Computed values

| Compound | Space group | Case | Theory | Remark | Result | experiment |
|---|---|---|---|---|---|---|
| Pb3HfNb2O9 | Cmmm, No. 65 | biaxially strained by +1% in the (001) plane | PET-OMat-S (machine-learned potential) | - | V/N 14.2 Å³ per atom | - |
| In2AsSb | P-4m2 | at 3 GPa | RPBE | - | wavenumber of the lowest-lying optical phonon at the Brillouin zone centre (negative if imaginary) 39.65 cm⁻¹ | - |
| Al2AsSb | Pmn21, No. 31 | uniaxially strained by -3% along [010] | DFT-PBE | - | CBM effective mass 0.33 mₑ | - |
| quartz (silicon(IV) oxide) | P3221, No. 154 | - | DFT-PBEsol | doubtful | hole effective mass m_h* harmonically averaged over directions 3.317 mₑ | - |
| η2-AlCu | C2/m | +4.5% uniaxial strain along [001] | DFT (LDA) | - | density of electronic states g(E) within roughly 0.2 eV on either side of the Fermi level 0.209 states/eV per atom; strain energy per atom 13.19 meV/atom; tension-positive uniaxial stress 7.079 GPa | - |
| AuSbF4 | Cmmm, No. 65 | - | PET-MAD-S 1.6+D3(BJ) (machine-learned potential) | - | formation energy per atom -1.55 eV per atom | - |
| PbB2GeO6 | R-3, No. 148 | - | DFT-PBEsol | - | V/N 11.0 Å³ per atom | - |
| tungsten(VI) sulfide (WS3) | Pm-3m, No. 221 | (111) in-plane biaxial strain of +2.4%, no out-of-plane cell relaxation | PBE0 | - | calculated electronic band gap 0.00 eV | - |
| TaNb3S8 | P3m1 | - | GFN1-xTB (tight binding) | - | V/N 15.9 Å³ per atom | - |
| SrHfMo2P6 | Pma2, No. 28 | - | PET-OMAD-S (machine-learned potential) | - | formation energy per atom -0.71 eV per atom | - |
| chalcopyrite ZnSnP2 | I-42d | - | DFT-PBEsol | - | calculated electronic band gap 0.80 eV | band gap = 1.45 eV (chalcopyrite) |
| SnSeS | - | sheet, +1.5% biaxial strain in its plane | DFT-PBEsol | - | EA 5.49 eV | - |
| HfZr2SiO8 | Pmm2 | - | MACE-MPA-0 (machine-learned potential) | without LO-TO splitting | highest optical phonon frequency at Γ 712 cm⁻¹ | - |
| ScInGaN3 | C2/m, No. 12 | - | DFT (LDA) | - | formation energy per atom -0.83 eV per atom | - |
| Zn10SSe8Te | Cm | - | Stillinger-Weber (force field) | without LO-TO splitting | highest optical phonon frequency at Γ 426 cm⁻¹ | - |
| CsCdP3O6 | R3, No. 146 | - | DFT-PBEsol | - | wavenumber of the lowest-lying optical phonon at the Brillouin zone centre (negative if imaginary) 64.55 cm⁻¹; orientationally averaged electronic relative permittivity ε_r,∞ 3.462; polarization-averaged long-wavelength refractive index 1.861; n_e − n_o -0.009 | - |
| CdSc2O4 | Fd-3m | - | SCAN | doubtful: it includes the strain energy of another functional's geometry | formation energy per atom -3.17 eV per atom | - |
| NaBaZrBiO6 | F-43m | +2.4% biaxial strain in the (001) plane | DFT (LDA) | - | V/N 14.6 Å³ per atom | - |
| Cs2AgCrCl6 | P-3m1, No. 164 | under uniaxial strain of +2% in the [11-20] direction, other dimensions fixed | DFT (LDA) | - | net magnetic moment μ 0.30 μ_B/atom | - |
| AlBN2 | Cm, No. 8 | (100) in-plane biaxial strain of +1.6%, no out-of-plane cell relaxation | HSE06@PBE | - | calculated E_g^dir 4.697 eV | - |
| CdCl2 | R-3m | +3% biaxial strain in the (0001) plane | PET-MAD-S 1.6+D3(BJ) (machine-learned potential) | - | V/N 25.5 Å³ per atom | unstrained CdCl2 (R-3m): volume = 24.94 Å³/atom (diffraction) |
| rocksalt zirconium(III) nitride | Fm-3m, No. 225 | - | MACE-MPA-0 (machine-learned potential) | - | V/N 12.2 Å³ per atom | volume = 11.99 Å³/atom (diffraction) |
| InGe2SbS5 | - | 2D sheet, both in-plane lattice constants changed by +3.6% | DFT (LDA) | - | hole effective mass m_h* harmonically averaged over directions 0.521 mₑ | - |
| β-Si3N4 | P63/m | -2.4% biaxial strain in the (0001) plane | DFT (r2SCAN) | - | wavenumber of the lowest-lying optical phonon at the Brillouin zone centre (negative if imaginary) 166.3 cm⁻¹; orientationally averaged electronic relative permittivity ε_r,∞ 3.978 | unstrained Si3N4 (P63/m): electronic permittivity = 4 |